Compound & Symmetry & System & Theory & Remark & Total magnetic moment per atom [μ_B/atom] & expt. \\
\hline
monoclinic CrAlSe$_{3}$ & P2$_{1}$/m & 2D form, 1-layer & TASK & - & 0.60 & - \\
Mn2Pd6Ag & C2/m & (100) surface, 8.2 Å film & r2SCAN+rVV10 & not the ground state & 1.10 & - \\
MgNbCo$_{2}$ & - & slab model of the (110) surface, thickness ≈ 11 Å & HSEsol & - & 0.45 & - \\
ScMnSi & - & slab model of the (100) surface, approximately 8 Å thick, indexed in the ordered unit cell, with Cr on the outermost Mn sites & PBEsol & - & 0.76 & - \\
tetragonal Mn$_{3}$Ni$_{2}$ & P4/mmm & (110) facet, slab thickness = 7.8 Å & HSE06 & - & 2.86 & - \\
Ru5Co3 & P3m1 & - & HSE06 & - & 0.99 & - \\
cubic TiTaMnIr & F-43m & (110) facet, slab thickness = 4.3 Å & rMS-RPBEl & - & 0.25 & - \\
hexagonal TiMnGaC & P6$_{3}$mc & - & HSE06 & - & 0.63 & - \\
tetragonal Ni$_{3}$Fe & P4/mmm & - & PBEsol+SOC & - & 1.10 & Ni3Fe (Pm-3m): saturation moment per atom = 1.183 μB (magnetic induction) \\
monoclinic KFeAgF$_{6}$ & C2 & - & HSE06 & - & 0.44 & - \\
trigonal CrSeBr & P3m1 & 2D form, 1-layer & rMS-RPBEl & - & 1.00 & - \\
Fr2NaFeCl6 & Fm-3m & - & optPBE-vdW & - & 0.50 & - \\
cubic CmAs & Fm-3m & (001) facet, slab thickness = 8.7 Å & HSE06 & - & 3.50 & - \\
trigonal KCrOsO$_{6}$ & P312 & (11-20) facet, slab thickness = 10.2 Å & PBEsol & not the ground state & 0.22 & - \\
Co3Pt4Ni2 & - & (100) film, about 8 Å thick (on the ordered crystal's own axes) & PBEsol & - & 0.98 & - \\
FeMoO4Cl & No. 129 & freestanding sheet, 2-layer & r2SCAN+rVV10 & not the ground state & 0.71 & - \\